DFT results

Formula & Space group & Case & Method & Volume [Å³ per atom] & expt. \\
\hline
HfNb$_2$N & P4/nmm, No. 129 & +2% biaxial strain in the (001) plane & HSE06 & 15 & - \\
In$_2$GaP$_3$ & I$\bar{4}$m2, No. 119 & -2.25% biaxial strain in the (001) plane & mBEEF & 23 & - \\
W2Ru3Ir3 & Amm2 & - & r²SCAN & 14 & - \\
MoPtZn & P4mm, No. 99 & - & LDA & 14 & - \\
LuSbO$_4$ & C2/c, No. 15 & - & BEEF-vdW & 13 & - \\
Mg2ZnCdO4 & I-4 & - & TPSSh & 13 & - \\
NiCuIn4 & P4/mmm & - & r²SCAN & 20 & - \\
M'-yttrium tantalate & P2/c, No. 13 & -1.5% biaxial strain in the (010) plane & r2SCAN+SOC & 12 & unstrained YTaO4 (P2/c): volume = 12.21 Å³/atom (diffraction) \\
barium sulfide (BaS) & R3m, No. 160 & - & PBEsol & 32 & BaS (Fm-3m): volume = 32.58 Å³/atom (diffraction) \\
Ba2AlGa3Te8 & P-42m & - & r²SCAN & 36 & - \\
Sr5BaO6 & C2/m & - & PBEsol & 17 & - \\
MgCdZn$_2$S$_4$ & R3m, No. 160 & - & PET-MAD-S 1.6 (machine-learned potential) & 22 & - \\
Cs$_2$ZrBr$_3$Cl$_3$ & P1, No. 1 & - & PBEsol & 33 & - \\
Ti2NbAl5 & Pmm2 & - & MS-B86bl & 16 & - \\
Y$_2$B$_3$C & Imm2, No. 44 & - & LDA & 11 & - \\
chlorine (Cl) & Fmmm, No. 69 & at 2 GPa & rVV10 & 25 & Cl (Cmce) at ambient pressure: volume = 28.35 Å³/atom (100 K, diffraction) \\